tetragonal CrB in I41/amd; PET-MAD-S 1.6 (machine-learned potential); cell volume per atom 8 Å³/atom [observed: CrB (Cmcm): volume 8.55 Å³/atom (diffraction)]
TiS2 (titanium disulfide), 2D sheet, with the lattice vectors of HfS2; DFT (PBE); conduction band minimum below the vacuum level 5.7 eV